C19H20INO3 (P1): calculated and measured properties

### Volume
| source | value | notes |
|---|---|---|
| r2SCAN+rVV10 | 9.72 Å³/atom | calculated |
| expt. | 10.02 Å³/atom | 100 K, diffraction |